1. TaCl4 (space group C2/m): DFT-r2SCAN electronic permittivity by r2SCAN 4.05
2. Bi2O2Se (space group P-3m1): DFT-r2SCAN electronic permittivity by r2SCAN 10.66 [experimental value: Bi2O2Se (I4/mmm): electronic permittivity 13.3 (single crystal, in the basal plane, infrared reflectivity fit)]
3. Na3AlAs2 (space group Ibam): DFT-r2SCAN electronic permittivity by r2SCAN 6.47
4. HBO2 (space group P212121): DFT-r2SCAN electronic permittivity by r2SCAN 2.69
5. B2 CsI: DFT-r2SCAN electronic permittivity by r2SCAN 3.20 [experimental value: electronic permittivity 3 (CsCl type, infrared reflectivity oscillator fit)]
6. stephanite (Ag5SbS4): DFT-r2SCAN electronic permittivity by r2SCAN 8.77
7. CaGa2Se4 (space group Cccm): DFT-r2SCAN electronic permittivity by r2SCAN 6.34
8. CaIn2S4 (space group P-3m1): DFT-r2SCAN electronic permittivity by r2SCAN 5.17
9. NaLaTiO4 (space group Ama2): DFT-r2SCAN electronic permittivity by r2SCAN 3.78
10. NOI (space group Pnma): DFT-r2SCAN electronic permittivity by r2SCAN 6.81
11. Hg2P2Se6 (space group C2/c): DFT-r2SCAN electronic permittivity by r2SCAN 6.96
12. RuIn3 (space group P42/mnm): DFT-r2SCAN electronic permittivity by r2SCAN 21.76
13. AgZnSi3P5 (space group P1): DFT-r2SCAN electronic permittivity by r2SCAN 11.38
14. Mg3CdS4 (space group P-43m): DFT-r2SCAN electronic permittivity by r2SCAN 4.14
15. Cs2AgBiF6 (space group Fm-3m): DFT-r2SCAN electronic permittivity by r2SCAN 2.80
16. CaBi2SeS3 (space group R3m): DFT-r2SCAN electronic permittivity by r2SCAN 9.34
17. rock-salt CsH: DFT-r2SCAN electronic permittivity by r2SCAN 2.86
18. RbNaGeF6 (space group F-43m): DFT-r2SCAN electronic permittivity by r2SCAN 1.90
19. NaLiAl2Se4 (space group I-4): DFT-r2SCAN electronic permittivity by r2SCAN 4.40
20. Cs2AsF5 (space group I4mm): DFT-r2SCAN electronic permittivity by r2SCAN 2.17
21. monoclinic TlGaS2 (space group C2/c): DFT-r2SCAN electronic permittivity by r2SCAN 6.32 [experimental value: electronic permittivity 6.35 (in the basal plane, 300 K, Wemple-DiDomenico fit to the visible and near-infrared index)]
22. alpha-GeTe: DFT-r2SCAN electronic permittivity by r2SCAN 37.41 [experimental value: electronic permittivity 36 (295 K)]
23. Rb2LiYF6 (space group Fm-3m): DFT-r2SCAN electronic permittivity by r2SCAN 2.17
24. Cs3Sc2Br9 (space group P-3m1): DFT-r2SCAN electronic permittivity by r2SCAN 3.43